{"compound": "HgZnTe2", "space_group": "R3m", "system": "(11-20) surface, 8.9 Å film", "method": "r2SCAN+D4", "VBM depth below vacuum [eV]": 5.33}
{"compound": "trigonal MgZn2O3", "space_group": "P3m1, no. 156", "system": "(0001) biaxial strain ε = +0.75% (a {111} plane of the underlying cubic structure)", "method": "HSE06", "calculated largest energy gap near the Fermi level [eV]": 2.857, "calculated highest occupied to lowest unoccupied eigenvalue gap [eV]": 2.857, "experiment": "MgZn2O3 (alloy, P63mc): band gap = 3.99 eV (film, optical transmission)"}
{"compound": "Si2CGe", "space_group": "P3m1", "system": "(11-20) surface, 8.7 Å film", "method": "PBE", "avg. NN distance r_NN [Å]": 2.020, "film thickness measured between the outermost atomic centers [Å]": 8.425, "smallest interatomic separation [Å]": 1.831}
{"compound": "2H-WS2", "space_group": "P63/mmc", "system": "neutral S-on-W antisite, 24-atom cell, W-rich", "method": "vdW-DF-cx", "remark": "doubtful: it includes the strain energy of another functional's geometry", "formation energy E_f [eV]": 7.16}
{"compound": "SnSSe", "space_group": "C2/m", "system": "sheet, 1 layer", "method": "LDA", "cleavage energy E_cl [J m⁻²]": 0.21}
{"compound": "trigonal ordered AlP0.375As0.25Sb0.375", "space_group": "P3m1, no. 156", "system": "neutral antisite Al on the P sublattice (site 3 of 3), calculated in a cell of 48 atoms", "method": "PBE", "mean radial displacement of the defect's first coordination shell (positive outward) [Å]": 0.138, "displacement d_max of the most displaced host atom [Å]": 0.140}
{"compound": "Ge2S3Se", "system": "As substituting for Se in a sheet, 1 in 6", "method": "PBEsol", "length of lattice vector a [Å]": 3.362, "b [Å]": 6.023, "z_max − z_min of the atomic positions [Å]": 3.259, "avg. dopant–NN distance (3 neighbors) [Å]": 2.654, "areal strain based on area per atom [%]": -1.014}
{"compound": "trigonal ZrTaNb2N4", "space_group": "P3m1, no. 156", "system": "Ti at the Ta position, substitution level 1/4", "method": "PBEsol", "energy of substitution [eV]": -1.08}
{"compound": "rhombohedral ordered Ga0.5Al1.5O3", "space_group": "R-3, no. 148", "method": "PBEsol", "cell volume per atom [Å3/atom]": 9.4}
{"compound": "hexagonal ZrNbN2", "space_group": "P-6m2, no. 187", "system": "(11-20) facet, film 4.6 angstroms in thickness", "method": "MACE-MPA-0 (machine-learned potential)", "surface energy [J m⁻²]": 2.20}
{"compound": "monoclinic AgCd2CCl", "space_group": "Pm, no. 6", "system": "neutral Cd vacancy, calculated in a cell of 30 atoms", "method": "PBE", "mean radial displacement of the defect's first coordination shell (positive outward) [Å]": 0.307, "displacement d_max of the most displaced host atom [Å]": 0.758}
{"compound": "A15 V3Ir", "space_group": "Pm-3n", "method": "LDA", "average DOS within approximately ±0.4 eV of the Fermi level [states/eV per atom]": 0.852}